Simulation summary

crystal, space group, case, method, remark, calculated E_gap [eV], measured
cubic ordered Mg0.75Zn0.25O, "Pm-3m, No. 221", +1.2% axial strain in the [111] direction, GW (G0W0 from PBE), -, 4.40, -
cubic perovskite MgKF3, "Pm-3m, No. 221", -0.5% (110) biaxial strain, HSE06@PBE, -, 9.23, -
Mo2SeS3, -, "sheet, +2.4% uniaxial strain along a shortest lattice vector, other dimensions held", GFN1-xTB (tight binding), -, 1.07, -
hexagonal GaP, "P6_3mc, No. 186", using the GaAs cell parameters, PBE0, -, 2.08, "GaP (P63mc): band gap 2.19 eV (nanostructure, film, 10 K, photoluminescence excitation)"
ordered TiSe0.25S1.75, -, two-dimensional (2D) nanosheet, GFN1-xTB (tight binding), "doubtful: the cells may differ in a second way, such as a distortion that only some of them made, so their differences needn't come from the stated change", 0.45, -
monoclinic Sn2Cu3Ag3, "Pm, No. 6", "+1.6% strain along [001], no Poisson relaxation", PBEsol+D3, -, 0.00, -
rhombohedral SnHgCO, "R3m, No. 160", under +3.6% shear between [1-100] and [0001], r2SCAN, -, 0.00, -
tetragonal TiO2, "P4_2/nmc, No. 137", using the ZrO2 cell parameters, PBE0, -, 3.87, unstrained TiO2 (phase not stated): band gap 3.05 eV (above 800 K)
hexagonal diamond Si, -, -, PBE+SOC, -, 0.39, "band gap 1.2 eV (4-layer polytype, optical transmission)"
BiSbSe3, -, sheet, HSE06@PBE, -, 1.11, -
trigonal Hf3SSe5, "P3m1, No. 156", -, PBE0, -, 1.63, -
Sr4SeS3, Pm-3m, -, PBE, -, 2.36, -
monoclinic ordered Mg0.375Zn0.625Te, "Pm, No. 6", -, HSE06@PBE, -, 2.32, -
LiF, -, under an applied pressure of 6 GPa, HSE06@PBE, -, 12.15, LiF (Fm-3m) at ambient pressure: band gap 14.2 eV
orthorhombic TiPbO2S, "Amm2, No. 38", under an applied pressure of 4 GPa, HSE03, -, 1.63, -
anhydrite (CaSO4), Cmcm, -1.5% biaxial strain in the (010) plane, SCAN, -, 6.90, -
orthorhombic GeSc2Te4, "Cccm, No. 66", -, PBE0, -, 1.48, -
monoclinic HfSi3O8, "C2/m, No. 12", -, PBE, -, 3.42, -
cubic NbZrF6, "Fm-3m, No. 225", -, HSE06, -, 0.00, -
monoclinic In3Ag2, "C2/m, No. 12", -, PBEsol, -, 0.00, -
rhombohedral ordered InP0.5Sb0.5, "R-3m, No. 166", -, LDA, -, 0.00, -
cubic SnO2, "Fd-3m, No. 227", -, GW (G0W0 from LDA), -, 4.26, SnO2 (P42/mnm): band gap 3.5 eV (approximate)
monoclinic ordered MoS1.75Se0.25, "Pm, No. 6", +0.75% axial strain in the [010] direction, GFN1-xTB (tight binding), doubtful: it relaxed to a cell whose proportions differ from the given one's by over 8%, 0.86, -
trigonal RePtSe4, "P3m1, No. 156", under an applied pressure of 3 GPa, rev-vdW-DF2, -, 0.00, -
tetragonal Al3YLa2O9, "P4/mmm, No. 123", "ε_biax = +1.5% in the (001) plane, all other strains zero", PBEsol, -, 2.98, -
As3N5, Imm2, "+2.4% biaxial strain in the (100) plane, other dimensions held", r²SCAN+rVV10, -, 1.49, -
rhombohedral Zn4PbTe5, "R3m, No. 160", -, PBEsol, -, 0.56, -
tetragonal Co2BaAs2, "I4/mmm, No. 139", -, PBEsol, -, 0.00, "band gap 0 eV (a metal, no gap)"
monoclinic Hg2CdTe3, "C2, No. 5", +1.5% axial strain in the [100] direction, HSE06@PBE, -, 1.29, -
orthorhombic ZnCdSSe, "Pmm2, No. 25", -0.8% axial strain in the [001] direction, r²SCANh, -, 1.98, "Cd0.5Zn0.5S0.5Se0.5 (wurtzite, P63mc): band gap 2.43 eV (film, 300 K, optical transmission)"
trigonal TiHf2S6, "P-3m1, No. 164", using the Hf2TiSe6 cell parameters, rev-vdW-DF2, -, 0.51, -
Sr2GaTaO6, I4/m, -0.5% biaxial strain in the (001) plane, HSE06@PBE, -, 5.93, -